DFT results

* ordered In0.5Al0.5P (P3m1): RPBE hole effective mass mh* harmonically averaged over directions 0.316 m_0
* LaCd2Ge2 (P-3m1): r²SCAN mean atomic volume 25.0 Å3/atom
* RbAuTe (P63/mmc): r²SCAN mean atomic volume 33.9 Å3/atom; vs observed: volume 32.81 Å³/atom (diffraction)
* AgBaAs (P-6m2): DFT-LDA mean atomic volume 26.1 Å3/atom; vs observed: AgBaAs (P63/mmc): volume 27.32 Å³/atom (diffraction)
* wurtzite CdS (P63mc): PET-OMat-S (machine-learned potential) mean atomic volume 26.2 Å3/atom; vs observed: volume 25.12 Å³/atom (diffraction)
* ordered W0.875Mo0.125 (Pm-3): PET-OMAD-S (machine-learned potential) mean atomic volume 15.9 Å3/atom
* AlTiCN (P3m1): r²SCAN mass per unit volume 3.799 g cm⁻³, mean distance to the closest neighbouring atom 2.004 Å, a-axis length 3.470 Å, lattice parameter c 4.230 Å, avg. NN distance at the Ti site (4 neighbors) 2.018 Å
* CaMg2As2 (P-3m1): GGA-PBEsol hole effective mass mh* harmonically averaged over directions 0.230 m_0, modulus of rigidity (Hill average) 38.02 GPa, Young's modulus E in the Hill approximation 92.18 GPa, C11 107.6 GPa, C12 35.72 GPa
* InGaSbP3 (P3m1): LAK computed band gap Eg 0.00 eV
* O3-NaTiO2 (R-3m): SevenNet-l3i5 (machine-learned potential) mean atomic volume 10.9 Å3/atom
* WMoSi (F-43m), constrained to the WRuSi lattice: r²SCAN (remark: without LO-TO splitting) top zone-centre optical mode 313 cm-1
* LiYTe2 (R-3m): DFT-LDA electron effective mass 0.35 m_0
* ordered CdS0.5Se0.5 (P-4m2): PET-OMat-S (machine-learned potential) directionally averaged lattice thermal conductivity κL at 300 K 11.45 W/mK, κL (⊥ c, 300 K) 11.63 W/mK, c-axis lattice thermal conductivity at 300 K 11.08 W/mK, average lattice thermal conductivity of the isotopically pure crystal at 300 K 11.81 W/mK
* ScH2 (Fm-3m), on the lattice of TiH2: GGA-PBE density of electronic states g(E) within roughly 0.2 eV on either side of the Fermi level 0.195 states/eV per atom, average vF 6.371 10⁵ m/s
* tetragonal zirconium dioxide, +2% (001) biaxial strain: PET-OMat-S (machine-learned potential) mean atomic volume 11.9 Å3/atom; vs observed: unstrained ZrO2 (P42/nmc): volume 11.16 Å³/atom (diffraction)
* Li2CaPbO4 (I-42m), constrained to the Li2CaGeO4 lattice: GGA-PBE computed direct band gap 1.683 eV